DFT results

- Ba$_2$InO$_3$Cl (P4/nmm): r²SCAN+rVV10 net magnetic moment 0.00 μB/atom
- Ra$_2$Ca(O$_2$)$_3$ (C2/c): hybrid DFT (HSE06) calculated least direct gap 3.90 eV
- lithium tantalum nitride Li$_4$TaN$_3$ (Ibca): DFT (r2SCAN) volume 10.4 Å³/atom; vs measured: volume = 10.57 Å³/atom (diffraction)
- potassium beryllium phosphide KBeP (P4/nmm): hybrid DFT (HSE06) calculated least direct gap 2.02 eV
- lithium tetrachlorozincate (Li$_2$ZnCl$_4$) (Cmmm): DFT (r2SCAN) density 2.74 g/cm³, energy above competing phases 16 meV/atom, cohesive energy 3.17 eV/atom
- magnesium (Mg) (P6$_3$/mmc), (0001) face: DFT (r2SCAN) surface energy 0.62 J/m2
- calcium silicon nitride (CaSiN$_2$) (P2$_1$2$_1$2$_1$): DFT (r2SCAN) density 3.35 g/cm³, energy above competing phases -52 meV/atom, cohesive energy 5.51 eV/atom
- bismuth orthoborate (BiBO$_3$) (P2$_1$/c): r²SCAN with spin-orbit coupling spin splitting at the valence edge in r2SCAN 0.000 meV, Rashba coefficient of the valence edge in r2SCAN 0.00 eV Å, spin splitting at the conduction edge in r2SCAN 0.000 meV, Rashba coefficient of the conduction edge in r2SCAN 0.00 eV Å, valley splitting of the valence edge in r2SCAN 0.000 meV
- YRe2 (P63/mmc), (10-10) surface: DFT (r2SCAN) work function 3.14 eV
- K2NiF4-type Ba$_2$RuO$_4$: r²SCAN+rVV10 formation energy -2.37 eV/atom
- elpasolite Cs$_2$NaYBr$_6$ (Fm$\bar{3}$m): r²SCAN+rVV10 density 4.04 g/cm³, energy above competing phases -11 meV/atom, cohesive energy 3.70 eV/atom; vs measured: Cs2NaYBr6 (Fm-3m): density = 3.9 g/cm³ (Ce-doped)
- −2%-strained GaN heterostructure with five AlN and then three GaN monolayers, a top layer of MoN and indium in plane 2 of the channel: PBE (remark: planes in order from the GaN) sheet density 14.3 10¹²/cm², least buckling of a nitride plane 0.61 Å, depth of the electron gas 3.82 Å, subband splitting 0.993 eV